Experiment gives unstrained AlAs (F-43m) a smallest direct gap of 3.13 eV (Γ point). At the HSE03 level, cubic aluminum arsenide (under biaxial strain of +0.75% in the (110) plane) shows a calculated smallest direct gap of 2.527 eV.

Experimentally, TaRh3 (Pm-3m) has a volume of 14.38 Å³/atom (diffraction). At the r²SCAN level, L12 TaRh3 (space group Pm-3m) shows a volume of 14.6 Å³ per atom.

According to GGA-PBEsol, antifluorite Li2Se (space group Fm-3m) (-0.8% uniaxial strain along [001]) has a bulk modulus of 36 GPa.

At the GGA-PBEsol level, D03 Cu3Al (under biaxial strain of +1.6% in the (001) plane) shows a resistivity times mean free path, ρλ (in the basal plane) of 7.088 10⁻¹⁶ Ω m², a resistivity times mean free path, ρλ (along c) of 7.177 10⁻¹⁶ Ω m², an energy relative to the unstrained cell of 0.260 meV/atom and a mean in-plane stress, positive in tension of 0.079 GPa.

At the GGA-PBEsol level, NaZnP (space group F-43m) shows a volume of 18.5 Å³ per atom.

At the GGA-PBE level, Cu3Al2InO6 (space group C2/m) shows a calculated band gap of 1.31 eV.

Experiment gives unstrained MgO (Fm-3m) a volume of 9.33 Å³/atom (diffraction). At the LAK level, rock-salt magnesium oxide (-1.6% strain applied along the [001] axis) shows a volume of 9.2 Å³ per atom.

At the GGA-PBEsol level, B2AlN3 (space group Imm2) (remark: doubtful) shows a hole mass (harmonic mean over directions) of 0.759 m_e.

At the GGA-PBEsol level, TaNb2N3 (space group P-6m2) shows a lattice constant a of 2.931 Å, a lattice constant c of 8.587 Å, a density of 10.62 g/cm³ and a mean distance to the nearest neighbour of 2.213 Å.

At the GGA-PBE level, antifluorite lithium telluride shows a mean electron effective mass of 0.35 electron masses.

At the rSCAN level, Al2AsSb (space group P-4m2) (under biaxial strain of +1% in the (001) plane) shows a lowest optical phonon at the zone centre (negative if imaginary) of 87.97 cm⁻¹.

According to r2SCAN+rVV10, titanium difluoride (space group Fm-3m) has a net magnetic moment of 0.67 μB per atom.

At the SevenNet-l3i5 (machine-learned potential) level, L12 Pd3Pt (space group Pm-3m) shows a volume of 15.5 Å³ per atom.

At the DFT-LDA level, TaWCu2 (space group Fm-3m) (remark: doubtful: it includes the strain energy of another functional's geometry) shows a formation energy of 0.39 eV per atom.

As measured, unstrained WC (P-6m2) has a volume of 10.38 Å³/atom (300 K, diffraction). At the GGA-PBE level, hexagonal tungsten carbide (space group P-6m2) (under biaxial strain of +3% in the (0001) plane) shows a volume of 11.1 Å³ per atom.

According to AM05, kotulskite (PdTe) (space group P63/mmc) (remark: doubtful) has a mean Fermi velocity of 5.128 10⁵ m/s.

At the GGA-PBEsol level, MoZr2C2N (space group P3m1) shows a density of 7.560 g/cm³, a mean distance to the nearest neighbour of 2.235 Å, a lattice constant a of 3.214 Å, a lattice constant c of 7.769 Å and a mean distance from the Mo site to its 6 nearest neighbours of 2.210 Å.

Experiment gives unstrained ZnO (P63mc) a band gap of 3.44 eV. According to HSE, wurtzite ZnO (space group P63mc) (+1% biaxial strain in the (0001) plane) has a calculated smallest direct gap of 2.519 eV.

At the PET-OMAD-S (machine-learned potential) level, TiNbC2 (space group P4/mmm) (remark: without LO-TO splitting) shows a highest zone-center phonon frequency of 620 cm⁻¹.

When Al2Cu (I4/mcm) is measured, the volume is 14.96 Å³/atom (diffraction). At the GGA-PBEsol level, khatyrkite (Al2Cu) shows a volume of 14.5 Å³ per atom.

At the GGA-PBEsol level, lithium cyanamide (space group I4/mmm) shows a mean electron effective mass of 0.74 electron masses.

According to GGA-PBEsol, GaBAs2 (space group P-4m2) (under biaxial strain of -1% in the (001) plane) has a lowest optical phonon at the zone centre (negative if imaginary) of 103.5 cm⁻¹, a mean lattice thermal conductivity at 300 K of 51.36 W/(m K), a lattice thermal conductivity across the c axis at 300 K of 56.52 W/(m K), a lattice thermal conductivity along the c axis at 300 K of 41.04 W/(m K) and a mean lattice thermal conductivity at 300 K with a single isotope of each element of 53.85 W/(m K).

Experimentally, Pd (Fm-3m) has a C11 of 227.1 GPa (fcc, 298 K), a C12 of 173 GPa (fcc) and a C44 of 71.73 GPa (single crystal, 300 K). At the GFN1-xTB (tight binding) level, Pd (space group Fm-3m) shows an elastic constant C11 of 149.6 GPa, an elastic constant C12 of 151.3 GPa and an elastic constant C44 of 17.18 GPa.

According to r²SCAN, AuSn3 (space group Pm-3m) (remark: doubtful) has a density of states within about 0.2 eV of the Fermi level of 0.279 states/eV per atom and a mean Fermi velocity of 11.73 10⁵ m/s.